## ZrHfCu (P4/nmm)
PET-OMat-S (machine-learned potential) results
volume per atom: 19 A^3/atom

## InSnCrCl6 (P3)
rVV10 results
net spin moment: 0.3 μB per atom

## Bi2TeO6 (Cmce)
r2SCAN+rVV10 results
effective mass of electrons: 0.47 m_0

## Zn6SSeTe4 (P3m1)
DFT (r2SCAN) results
ΔE_f: -0.6 eV/atom

## Mn2Cu9Sb (P4/mmm), P = 1.5 GPa
DFT (r2SCAN) results
density of states N(E) averaged over approximately E_F ± 0.4 eV: 0.338 states/eV per atom
degree of spin polarisation around E_F: -26.97 %
max. atomic spin moment m_s: 3.961 μ_B

## MoRuSi (Pnma)
PET-OMat-S (machine-learned potential) results
ΔE_f: -0.4 eV/atom

## C16H8F2N2Te2 (P2_1/c)
rVV10 results
ΔE_f: -0.1 eV/atom

## delafossite LaCuO2 (R-3m), ε_biax = +3% in the (11-20) plane
DFT (r2SCAN) results
remark: doubtful
directionally averaged hole effective mass (harmonic mean): 2.322 m_0

## MgAuSb (F-43m), ε_biax = -1% in the (001) plane
DFT-PBEsol results
density of states N(E) averaged over approximately E_F ± 0.2 eV: 0.179 states/eV per atom
average Fermi velocity: 6.974 10⁵ m/s
energy difference ΔE with respect to the unstrained lattice: 1.311 meV atom⁻¹
average in-plane stress (tensile positive): -0.907 GPa

## Sr2TeI2 (R-3m)
MACE-MPA-0+D3(BJ) (machine-learned potential) results
bulk modulus: 21 GPa

## AgSn2Se3 (C2/m), C2/m configuration
DFT-PBEsol results
density of states N(E) averaged over approximately E_F ± 0.4 eV: 0.351 states/eV per atom
total-energy difference E − E(ordered Immm): 2.624 meV atom⁻¹

## MgSn2Zn3O6 (P4mm)
DFT (r2SCAN) results
calculated energy gap: 0.6 eV

## 2H-TaSe2 (P63/mmc), -3% uniaxial strain along [11-20]
HSE06+D3(BJ) results
density of states N(E) averaged over approximately E_F ± 0.2 eV: 0.626 states/eV per atom

## Ba2SrAl2SnO9 (P-3m1), +2.25% biaxial strain in the (0001) plane, other dimensions held
DFT (r2SCAN) results
avg. NN distance r_NN: 2.134 Å
minimum first-shell distance around O: 1.953 Å
maximum first-shell bond length around oxygen: 2.091 Å

## Mg2Pt4B (Cmmm), P = 6 GPa
DFT (r2SCAN) results
density of states N(E) averaged over approximately E_F ± 0.2 eV: 0.277 states/eV per atom

## Y4IrSe3 (Cmmm), at the lattice parameters of Y4IrS3
DFT-PBEsol results
density of states N(E) averaged over approximately E_F ± 0.2 eV: 0.575 states/eV per atom

## HfZr2Zn3 (I4/mmm), I4/mmm order with 67% unlike pairs
optPBE-vdW results
density of states N(E) averaged over approximately E_F ± 0.4 eV: 0.502 states/eV per atom

## Y2SnTe4 (Cm), P = 0.5 GPa
DFT (r2SCAN) results
volume per atom: 35 A^3/atom

## SrHfTeO6 (P312)
DFT (r2SCAN) results
remark: doubtful: two programs disagree under PBEsol
average Hf-site bond length (6 nearest neighbors): 2.079 Å

## MoGa2 (P6222), -0.75% biaxial strain in the (0001) plane
DFT-PBEsol results
calculated energy gap: 0.0 eV

## K2CuAuCl6 (I4/mmm), ε_biax = +1% in the (001) plane
hybrid DFT (HSE06) results
calculated energy gap: 1.3 eV

## V6WMo (P4/mmm)
DFT (LDA) results
density of states N(E) averaged over approximately E_F ± 0.2 eV: 1.435 states/eV per atom

## Co2NiPd (P4/nmm)
PET-OMat-S (machine-learned potential) results
volume per atom: 12 A^3/atom

## Mg3Cd3S4Se2 (P3m1), biaxially strained by +3% in the (0001) plane, cell otherwise fixed
DFT (r2SCAN) results
directionally averaged hole effective mass (harmonic mean): 0.544 m_0
energy difference ΔE with respect to the unstrained lattice: 16.43 meV atom⁻¹
average in-plane stress (tensile positive): 3.441 GPa

## Ni4IrCu2 (C2/m)
hybrid DFT (HSE06) results
Debye temperature Θ_D from the average sound velocity: 410.9 K

## Cd4SeTe3 (P3m1)
hybrid DFT (HSE06) results
calculated min. direct gap: 1.199 eV

## SiTe (Cmc2_1), uniaxial strain ε = +0.75% along [001]
r2SCAN+rVV10 results
remark: doubtful: two programs disagree under rev-vdW-DF2
b-axis lattice constant: 14.69 Å

## HfZr2PtSe8 (P1)
rev-vdW-DF2 results
remark: doubtful: the gap is so narrow that the bands may be inverted
effective mass of electrons: 0.69 m_0

## WMoS3Se, 2D slab, uniaxially strained in-plane by +2%, normal to a shortest lattice vector, remaining dimensions unchanged
DFT-PBEsol results
remark: without LO-TO splitting
highest Γ-point phonon frequency: 439 cm-1

## C16H4Cl4N4 (P-1), +1% biaxial strain in the (001) plane
HSE06+D3(BJ) results
calculated min. direct gap: 2.383 eV
energy difference ΔE with respect to the unstrained lattice: 0.162 meV atom⁻¹
average in-plane stress (tensile positive): 0.155 GPa

## ScPtNS (P4/mmm)
DFT (r2SCAN) results
volume per atom: 14 A^3/atom

## NiAs-type MgTe (P63/mmc), +2% uniaxial strain along [11-20]
DFT (r2SCAN) results
volume per atom: 26 A^3/atom
measured: unstrained MgTe (P63mc): volume = 33.00 Å³/atom (diffraction)